Computed values

| formula | symmetry | case | method | remark | result | experimental value |
|---|---|---|---|---|---|---|
| Pt2Pd4Ge2Si | Pm | - | PBEsol | - | DOS near E_F (about ±0.2 eV) 0.218 states/eV per atom | - |
| PdYSb | F4̄3m | cell parameters taken from YNiSb | r2SCAN | - | K_0 157 GPa | - |
| Mn₂CaPAs | I4mm | - | MACE-MPA-0 (machine-learned potential) | doubtful: it relaxed to a cell whose proportions differ from the given one's by over 8% | Hill-averaged shear modulus G_H 32.06 GPa; Young's modulus E in the Hill approximation 82.25 GPa; C11 144.6 GPa; C12 57.32 GPa; C13 51.69 GPa; C33 52.52 GPa | - |
| ordered Si₀.₁₂₅Ge₀.₈₇₅ | P3m1 | - | rSCAN | doubtful: it includes the strain energy of another functional's geometry | enthalpy of formation 0.0 eV/atom | - |
| SnAg₂MgSe₄ | C2/m | - | PET-OMAD-S (machine-learned potential) | - | Hill-averaged shear modulus G_H 24.16 GPa; Young's modulus E in the Hill approximation 64.82 GPa; Hill-averaged Poisson ratio 0.342; longitudinal wave velocity of the polycrystalline aggregate 3.894 km s⁻¹; S-wave velocity of the polycrystalline material 1.910 km s⁻¹; elastic Debye temperature θ_D 231.0 K | - |
| TaNbW4 | F-43m | - | SevenNet-0 (machine-learned potential) | - | K_0 247 GPa | - |
| gallium nitride (GaN) | - | - | GLLB-SC | - | theoretical electronic band gap 2.9 eV | band gap 3.4 eV (2H) |
| γ-molybdenum monocarbide | - | - | PBE | without LO-TO splitting | highest-frequency Γ mode without LO–TO splitting 588 1/cm | - |
| Fe6ZnSn | P2/m | - | TPSS | - | theoretical electronic band gap 0.0 eV | - |
| Sn₅C₃ | R3m | under 2 GPa | PBEsol | - | DOS near E_F (about ±0.2 eV) 0.342 states/eV per atom | - |
| TiTa3Nb2C3 | Cm | - | PET-OMat-S (machine-learned potential) | - | K_0 212 GPa | - |
| ordered HgS₀.₂Te₀.₈ | R3m | - | MACE-MPA-0 (machine-learned potential) | - | Hill-averaged shear modulus G_H 13.88 GPa; Young's modulus E in the Hill approximation 36.99 GPa; C11 59.31 GPa; C12 28.13 GPa; C13 22.49 GPa; C33 67.00 GPa | - |
| ordered Hg₀.₅Zn₀.₅Te | R3m | under biaxial strain of +3% in the (0001) plane | PBEsol | - | ε_zz (z normal to the (0001) plane) -2.125 % | - |
| Mg4Zr2SiGeN8 | P1 | - | SevenNet-l3i5 (machine-learned potential) | - | average volume per atom 13 Å³/atom | - |
| RuNbO4 | Cmmm | +1.6% uniaxial strain along [100] | HSEsol | - | theoretical electronic band gap 0.0 eV | - |
| TiCl4 | P2/c | on the lattice of HfCl4 | PBE | doubtful | average electron effective mass 6.59 mₑ | - |
| wurtzite AlSb | P63mc | - | PBE+D3(BJ) | without LO-TO splitting | highest-frequency Γ mode without LO–TO splitting 324 1/cm | AlSb (F-43m): highest zone-centre phonon 319 cm⁻¹ (infrared reststrahlen reflectivity) |
| ordered W₀.₅Mo₀.₅STe | P6̄m2 | under 4 GPa | MACE-MPA-0+D3(BJ) (machine-learned potential) | - | average volume per atom 19 Å³/atom | - |
| Al₂PtCo | P4/mmm | - | LDA | - | net magnetic moment μ 0.2 μB per atom | - |
| cubic zirconium oxysulfide | - | - | PW91 | - | average electron effective mass 0.93 mₑ | - |
| Ga5AlN6 | P31m | +1% uniaxial strain along [11-20] | LDA | - | hole effective mass (harmonic mean over directions) 0.491 mₑ | - |
| ordered Sc₀.₅In₀.₅N | R3̄m | - | LDA | - | average electron effective mass 0.69 mₑ | - |
| TaNb2CN2 | P3m1 | - | LAK | - | average volume per atom 11 Å³/atom | - |
| RuNb | Cmmm | - | PBE+SOC | - | DOS near E_F (about ±0.2 eV) 1.287 states/eV per atom; avg. Fermi velocity v_F 4.444 10⁵ m/s; E − E(CsCl-type) 91.55 meV/atom | - |
| Al₃InSc₂N₆ | Amm2 | under biaxial strain of -1% in the (001) plane | PBEsol | - | theoretical electronic band gap 0.5 eV | - |
| NaLiCu2Se2 | P4mm | +3% uniaxial strain along [001] | GW (G₀W₀@PBE) | - | theoretical electronic band gap 0.8 eV | - |
| Sr2ZrPbO6 | Amm2 | - | PBEsol | without LO-TO splitting | highest-frequency Γ mode without LO–TO splitting 731 1/cm | - |
| SnPbCs₂Cl₆ | P4/mmm | - | PET-OMAD-S (machine-learned potential) | without LO-TO splitting | highest-frequency Γ mode without LO–TO splitting 244 1/cm | - |
| HfSi₅C₄Ge₂ | Pmm2 | - | PBEsol | doubtful: the average over energy may be far from the value at the Fermi level itself, and can even change the other way | DOS near E_F (about ±0.4 eV) 0.185 states/eV per atom | - |
| ordered Cd₀.₅Hg₀.₅Se | P3m1 | uniaxial strain ε = +2.4% along [11̄00] | PET-OMAD-S (machine-learned potential) | - | lowest q = 0 optical phonon frequency ν_opt (minus sign if imaginary) 24.13 1/cm | - |
| Nb₃Ta₂TiN₆ | Cm | - | PET-MAD-S 1.6 (machine-learned potential) | - | K_0 263 GPa | - |
| In₄YN₅ | C2/m | - | MACE-MPA-0 (machine-learned potential) | - | K_0 153 GPa | - |